Computed values

DFT (PBEsol) predicts that Sc2YN3 (scandium yttrium nitride) in P-3m1, trigonal (-0.5% isotropic strain within the (0001) plane) has a relative change in the (0001) interplanar spacing of 0.240 %.

PET-OMAD-S (machine-learned potential) gives Na2TiWO6 (sodium titanium tungsten oxide) in R3, rhombohedral an elastic constant C44 of 35.15 GPa, a ν (Hill average) of 0.318, an aggregate compressional wave velocity VP of 5.746 km/s, a S-wave velocity of the polycrystalline material of 2.969 km/s and a θD from elastic constants of 441.5 K.

PET-MAD-S 1.6 (machine-learned potential) gives HfMo2N3 in P-6m2 a bulk modulus K of 289 GPa.

DFT (PBEsol) predicts that PtAg3 in Pm-3m has an elastic constant C44 of 62.27 GPa, a S-wave velocity of the polycrystalline material of 1.744 km/s and a θD from elastic constants of 232.1 K.

PBE0 predicts that rock-salt SrS in Fm-3m has a theoretical minimum direct band gap of 5.239 eV. In the lab, SrS (Fm-3m) shows a smallest direct gap of 4.83 eV (NaCl structure, 2 K, at X).

PET-MAD-S 1.6 (machine-learned potential) predicts that LiPTe4Zn in I-4, tetragonal has a Voigt–Reuss–Hill shear modulus of 11.15 GPa, a polycrystalline Young's modulus (Hill) of 28.59 GPa, an elastic constant C11 of 37.46 GPa, an elastic constant C12 of 10.73 GPa, an elastic constant C13 of 18.16 GPa and an elastic constant C33 of 28.48 GPa.

DFT-LDA predicts that BiSbSe4Sn in R3m, rhombohedral has a Voigt–Reuss–Hill shear modulus of 30.85 GPa, a polycrystalline Young's modulus (Hill) of 76.66 GPa, an elastic constant C11 of 101.0 GPa, an elastic constant C12 of 28.03 GPa, an elastic constant C13 of 33.22 GPa and an elastic constant C33 of 63.89 GPa.

PBE0@PBE predicts that ordered Ge0.5Si0.5O2 in Cc, monoclinic ((001)-plane biaxial strain: +1.6%, cell clamped out of plane) has a theoretical minimum direct band gap of 6.760 eV.

r2SCAN meta-GGA predicts that C3Ge4Hf3Si4 in R3m, rhombohedral has a theoretical energy gap of 0.00 eV.

HSE06@PBE gives ZnSiN2 in Pna21 (on the lattice of ZnGeN2) a theoretical minimum direct band gap of 4.040 eV.

DFT (PBE) predicts that gray antimony (Sb) ((0001)-plane biaxial strain: +2%, cell clamped out of plane) has a ⟨dNN⟩ of 2.977 Å, a shortest Sb–neighbor distance in the first coordination shell of 2.977 Å and a longest Sb bond length in the first coordination shell of 2.977 Å.

DFT (PBEsol) gives YGaAl6N8 (yttrium gallium aluminum nitride) in Pm, monoclinic a hole conductivity effective mass (directional harmonic mean) of 3.140 m0.

DFT (PBE) gives ordered Sc0.75In0.25N in C2/m, monoclinic (-0.5% isotropic strain within the (001) plane) a theoretical energy gap of 1.02 eV.

DFT-LDA gives the Au-Ag-In compound AuAg2In3 in Amm2, orthorhombic (-2% strain applied along the [100] axis) a lattice constant a of 4.318 Å, a lattice constant b of 3.317 Å, a unit cell dimension c of 16.24 Å, a density of 10.81 g cm⁻³, a ⟨dNN⟩ of 2.833 Å and a shortest Au–neighbor distance in the first coordination shell of 2.825 Å.

DFT (PBEsol) gives monoclinic HfO2 in P21/c, monoclinic an average volume per atom of 11.3 Å³/atom. Measurements on HfO2 (P21/c) find a volume of 11.53 Å³/atom (diffraction).

DFT-LDA predicts that a 2D sheet of TlI (thallium iodide) (in-plane strain: +1.5%, biaxial) (remark: without LO-TO splitting) has an ω_max(Γ) of 97 cm^-1.